Computed values

formula	space group	system	lab value	method	remark	result
brownmillerite-type Ca2Al2O5	-	-	Ca2Al2O5 (phase not stated): formation enthalpy -707 kcal/mol (298 K)	DFT-PBE	-	ΔEf -3.00 eV per atom
tetragonal CaAl2Te4	I422	-	-	r2SCAN+rVV10	-	ρ 4.58 g/cm³; energy above the lowest-energy combination of other phases 27 meV per atom; cohesive energy Ec 3.72 eV per atom
orthorhombic NbIrSi	Pnma	-	-	DFT-PBE	-	ρ 11.55 g/cm³; cohesive energy Ec 7.16 eV per atom; Fermi-level density of states 0.23 per eV per atom
orthorhombic TlPrHgTe3	Pnma	-	-	DFT-HSE06	4f levels left out	theoretical smallest direct band-gap energy Eg,dir 1.77 eV
FeVF6	R-3	-	-	DFT-r2SCAN	-	ΔEf -2.93 eV per atom
tetragonal KLiZnSe2	I-4m2	-	-	r2SCAN+rVV10	-	theoretical band gap 2.44 eV
PrIrSi3	I4mm	-	-	DFT-PBE	-	ΔEf -0.80 eV per atom
monoclinic CsCrF3	C2/c	-	-	r2SCAN+U	-	ρ 4.10 g/cm³; energy above the lowest-energy combination of other phases 89 meV per atom
orthorhombic CuPt3O6	Cmmm	-	-	DFT-r2SCAN	-	ρ 11.06 g/cm³; energy above the lowest-energy combination of other phases -9 meV per atom; cohesive energy Ec 4.45 eV per atom
triclinic Cu8B24S13	P1	-	-	r2SCANh	-	ΔEf -0.35 eV per atom
orthorhombic LaPtSn	Imm2	-	-	DFT-r2SCAN	-	net magnetic moment μ 0.00 Bohr magnetons per atom
SrBiO3	R-3	-	-	DFT-HSE06	-	ΔEf -1.77 eV per atom
tetragonal Ra2TiMoO6	I4/mmm	-	-	r2SCAN+U	-	compression modulus 169 GPa
orthorhombic BaAg2SnS4	I222	-	-	HSEsol	-	net magnetic moment μ 0.00 Bohr magnetons per atom
LuCl3	C2/m	-	-	DFT-r2SCAN	-	theoretical smallest direct band-gap energy Eg,dir 5.57 eV
orthorhombic UMoB4	Cmmm	NM calculation	-	DFT-r2SCAN	-	V/N 10.4 Å3/atom
hexagonal NaUN2	P6_3/mmc	-	-	DFT-r2SCAN	-	ΔEf -1.26 eV per atom
tetragonal ZnBe2MoN4	I-4	-	-	r2SCANh	-	net magnetic moment μ 0.00 Bohr magnetons per atom
tetragonal Cs2CaF4	I4/mmm	-	-	r2SCAN0	-	theoretical band gap 9.44 eV
monoclinic Dy6Nb5S16	Cm	-	-	DFT-r2SCAN	4f moments left out	net magnetic moment μ 0.00 Bohr magnetons per atom
trigonal WMoReB6	P3m1	-	-	DFT-r2SCAN	-	modulus of elasticity in shear 249 GPa; elastic modulus (E) 597 GPa
trigonal GdGaTeO6	P-31c	-	-	DFT-PBE	-	maximum magnetic moment on an individual atom 6.82 μ_B; magnetization 0.00 T; energy change from FM to the most stable non-FM ordering 0.0 meV per magnetic atom
tetragonal KCd2GaTe4	I-4	-	-	DFT-r2SCAN	-	ρ 4.67 g/cm³; cohesive energy Ec 2.43 eV per atom
Ba2La2Mn4O11	Cmmm	double counting: following, kelvin: 600	-	PBEsol+DMFT at 600 K	-	share of the density of states projected onto magnetic ions at the poorer edge of that gap 65 %
BiCrO3	Pna21	-	BiCrO3 (C2/c): volume 11.77 Å³/atom (80 K, diffraction)	r2SCAN+U	-	V/N 11.8 Å3/atom
orthorhombic K2NiO3	Cmcm	-	-	r2SCAN+U	-	V/N 17.6 Å3/atom
Rb2Ac2SeS3	P3m1	-	-	r2SCAN+rVV10	-	net magnetic moment μ 0.00 Bohr magnetons per atom
hexagonal YBr3	P6_3/mmc	-	-	r2SCAN+D4	-	chain–chain binding energy E_bind 67 meV/Å; interchain binding energy without dispersion correction 20 meV/Å
orthorhombic ZnPt(CN)2	Cmcm	-	-	DFT-PBEsol	-	V/N 15.8 Å3/atom
hexagonal LuPd2Al	P6_3/mmc	substrate: Si(111)	-	DFT-r2SCAN	-	ε_misfit on Si(111) (best simple lattice match) 10.7 %; misfit strain for the best symmetry-preserving match to Si(111) 3.1 %; lattice mismatch strain with Si(111) for the best simple match that retains symmetry 10.7 %; area of the smallest cell lattice-matched to silicon (111) to within 2% 116 Å²
La2NiFeO6	R-3	-	-	r2SCAN+U	the magnetic order is undecided	net magnetic moment μ 0.60 Bohr magnetons per atom
TaCo2B	P21/c	-	-	DFT-r2SCAN	-	ρ 12.04 g/cm³; energy above the lowest-energy combination of other phases 27 meV per atom; cohesive energy Ec 6.33 eV per atom; Fermi-level density of states 0.34 per eV per atom